First-principles data

crystal  space group  system  functional  remark  result  experiment
PtPdSi  F-43m  -  PBE  doubtful  density of electronic states g(E) within roughly 0.2 eV on either side of the Fermi level 1.172 states/eV per atom; mean magnitude of the group velocity on the Fermi surface 3.419 10⁵ m/s  -
CaPbRu<sub>2</sub>O<sub>6</sub>  P4/mmm  -  r²SCAN  -  density of electronic states g(E) within roughly 0.2 eV on either side of the Fermi level 0.242 states/eV per atom; near-E<sub>F</sub> spin polarization -66.34 %; max. atomic spin moment m<sub>s</sub> 1.477 Bohr magnetons  -
CdSnO<sub>2</sub>  P4/nmm  -  PBEsol  -  density of electronic states g(E) within roughly 0.2 eV on either side of the Fermi level 0.190 states/eV per atom  -
Ni<sub>4</sub>AgZn<sub>5</sub>  P4/mmm  uniaxial ε_[110] = +1.5%, ε<sub>⊥</sub> = 0  PBE  -  density of electronic states g(E) within roughly 0.2 eV on either side of the Fermi level 0.358 states/eV per atom; strain energy 1.514 meV per atom; axial stress under uniaxial loading (tensile positive) 2.748 GPa  -
rock salt SnAs  -  -  WC  -  density of electronic states g(E) within roughly 0.2 eV on either side of the Fermi level 0.311 states/eV per atom; mean magnitude of the group velocity on the Fermi surface 15.10 10⁵ m/s  -
PdNi2  P-3m1  +2% uniaxial strain along [0001], other dimensions held  PBEsol  doubtful: the run may have ended in a false, metastable or unconverged electronic or spin state  density of electronic states g(E) within roughly 0.2 eV on either side of the Fermi level 1.253 states/eV per atom; mean magnitude of the group velocity on the Fermi surface 2.683 10⁵ m/s; max. atomic spin moment m<sub>s</sub> 0.001 Bohr magnetons; strain energy 51.42 meV per atom; axial stress under uniaxial loading (tensile positive) 36.76 GPa  -
FeAg  R-3m  -  LDA  -  density of electronic states g(E) within roughly 0.2 eV on either side of the Fermi level 0.995 states/eV per atom; mean magnitude of the group velocity on the Fermi surface 3.638 10⁵ m/s; near-E<sub>F</sub> spin polarization -68.28 %; max. atomic spin moment m<sub>s</sub> 2.742 Bohr magnetons  -
NiB  Pnma  -  PBEsol  -  density of electronic states g(E) within roughly 0.2 eV on either side of the Fermi level 0.415 states/eV per atom  -
YZnTlC2  P-4m2  on the lattice of ScZnTlC2  r²SCAN  doubtful  density of electronic states g(E) within roughly 0.2 eV on either side of the Fermi level 0.217 states/eV per atom  -
δ′-NbN  -  -  r²SCAN  -  density of electronic states g(E) within roughly 0.2 eV on either side of the Fermi level 0.301 states/eV per atom; mean magnitude of the group velocity on the Fermi surface 4.226 10⁵ m/s; arithmetic mean of the Voigt and Reuss shear moduli 175.9 GPa; isotropic Young's modulus in the Voigt–Reuss–Hill (VRH) scheme 446.6 GPa; c<sub>11</sub> 467.2 GPa; c<sub>12</sub> 277.5 GPa  NbN (hexagonal epsilon-NbN, P63/mmc): shear modulus = 200.5 GPa (ceramic, 300 K, ultrasonic interferometry); NbN (ε, hexagonal, P63/mmc): Young's modulus = 480 GPa
WTiO4  Cmmm  -  r2SCAN+D3(BJ)-ATM  -  density of electronic states g(E) within roughly 0.2 eV on either side of the Fermi level 0.578 states/eV per atom  -
MoTi<sub>2</sub>Si<sub>6</sub>  P-3m1  pressurized to 5 GPa  LDA (VWN)  -  density of electronic states g(E) within roughly 0.2 eV on either side of the Fermi level 0.380 states/eV per atom  -
SrIn<sub>2</sub>Al<sub>2</sub>  Imm2  -  PBE+D3  -  density of electronic states g(E) within roughly 0.2 eV on either side of the Fermi level 0.263 states/eV per atom  -
CuNiCl<sub>4</sub>  Cmmm  -  LAK  -  density of electronic states g(E) within roughly 0.2 eV on either side of the Fermi level 0.637 states/eV per atom; near-E<sub>F</sub> spin polarization 50.19 %; max. atomic spin moment m<sub>s</sub> 1.483 Bohr magnetons  -
Co<sub>3</sub>Ir  P-6m2  -  PBEsol  -  density of electronic states g(E) within roughly 0.2 eV on either side of the Fermi level 1.226 states/eV per atom; mean magnitude of the group velocity on the Fermi surface 2.661 10⁵ m/s; near-E<sub>F</sub> spin polarization -3.29 %; max. atomic spin moment m<sub>s</sub> 1.731 Bohr magnetons  -
NaBiRu<sub>2</sub>O<sub>6</sub>  P4/mmm  -  revPBE  -  density of electronic states g(E) within roughly 0.2 eV on either side of the Fermi level 0.527 states/eV per atom  -
NbSi<sub>2</sub>  I4/mmm  using the WSi<sub>2</sub> cell parameters  PBEsol  -  density of electronic states g(E) within roughly 0.2 eV on either side of the Fermi level 0.321 states/eV per atom; mean magnitude of the group velocity on the Fermi surface 6.751 10⁵ m/s  -
Fe2CoGa  Fm-3m  -  PBE  -  density of electronic states g(E) within roughly 0.2 eV on either side of the Fermi level 1.095 states/eV per atom; mean magnitude of the group velocity on the Fermi surface 2.688 10⁵ m/s; near-E<sub>F</sub> spin polarization -54.19 %; max. atomic spin moment m<sub>s</sub> 2.022 Bohr magnetons  -
GeSn<sub>5</sub>  P3m1  -  LDA  -  density of electronic states g(E) within roughly 0.2 eV on either side of the Fermi level 0.105 states/eV per atom  -
CaNi<sub>5</sub>  P6/mmm  -  LDA  -  density of electronic states g(E) within roughly 0.2 eV on either side of the Fermi level 1.365 states/eV per atom; max. atomic spin moment m<sub>s</sub> 0.000 Bohr magnetons  -
TiCu  Amm2  -3% uniaxial strain along [100]  r²SCAN  -  density of electronic states g(E) within roughly 0.2 eV on either side of the Fermi level 0.946 states/eV per atom; strain energy 4.854 meV per atom; axial stress under uniaxial loading (tensile positive) -3.496 GPa  -
Ba<sub>2</sub>Ag<sub>2</sub>PBi  P-6m2  -0.75% equibiaxial strain in (11-20)  PBEsol  doubtful  density of electronic states g(E) within roughly 0.2 eV on either side of the Fermi level 0.079 states/eV per atom  -
RhCuAl<sub>4</sub>  I422  [001] axis strained uniaxially by +1%  BLYP  doubtful: the k-mesh, or the interpolation on it, may be too coarse  density of electronic states g(E) within roughly 0.2 eV on either side of the Fermi level 0.391 states/eV per atom  -
YMnGa  P4/nmm  -  PBE  -  density of electronic states g(E) within roughly 0.2 eV on either side of the Fermi level 0.897 states/eV per atom; near-E<sub>F</sub> spin polarization -44.10 %; max. atomic spin moment m<sub>s</sub> 2.469 Bohr magnetons  -
TaMoN<sub>2</sub>  P3m1  uniaxial ε_[0001] = +1%, ε<sub>⊥</sub> = 0  r²SCAN  -  density of electronic states g(E) within roughly 0.2 eV on either side of the Fermi level 0.313 states/eV per atom  -
ZrTi2N3  Immm  +0.5% biaxial strain in the (001) plane  r2SCAN+rVV10  -  density of electronic states g(E) within roughly 0.2 eV on either side of the Fermi level 0.415 states/eV per atom  -
L10 NiFe  P4/mmm  -1.2% equibiaxial strain in (001)  PBEsol  -  density of electronic states g(E) within roughly 0.2 eV on either side of the Fermi level 0.644 states/eV per atom; mean magnitude of the group velocity on the Fermi surface 4.579 10⁵ m/s; near-E<sub>F</sub> spin polarization -24.43 %; max. atomic spin moment m<sub>s</sub> 2.489 Bohr magnetons; strain energy 3.511 meV per atom; average of the two in-plane principal stresses (tension taken as positive) -3.714 GPa  unstrained Fe0.5Ni0.5 (alloy, Fm-3m): ordered moment = 2.54 μB (single crystal, for Fe, 300 K, disordered, neutron scattering)
Ni2P  P-62m  -1.2% uniaxial strain along [0001]  PBE  -  density of electronic states g(E) within roughly 0.2 eV on either side of the Fermi level 0.631 states/eV per atom; axial stress under uniaxial loading (tensile positive) -1.279 GPa  -
Hg  P6/mmm  -  MS2  -  density of electronic states g(E) within roughly 0.2 eV on either side of the Fermi level 0.249 states/eV per atom; mean magnitude of the group velocity on the Fermi surface 11.54 10⁵ m/s  -
A15 Mo<sub>3</sub>Ga  Pm-3n  +2% equibiaxial strain in (001)  PBE  -  density of electronic states g(E) within roughly 0.2 eV on either side of the Fermi level 0.490 states/eV per atom; strain energy 16.54 meV per atom; average of the two in-plane principal stresses (tension taken as positive) 8.702 GPa  -
AgCu5Sn2  Amm2  -  PBEsol  -  density of electronic states g(E) within roughly 0.2 eV on either side of the Fermi level 0.255 states/eV per atom  -
CoAg  P3m1  -  revTPSS  -  density of electronic states g(E) within roughly 0.2 eV on either side of the Fermi level 0.539 states/eV per atom; mean magnitude of the group velocity on the Fermi surface 4.944 10⁵ m/s; near-E<sub>F</sub> spin polarization -47.42 %; max. atomic spin moment m<sub>s</sub> 1.741 Bohr magnetons  -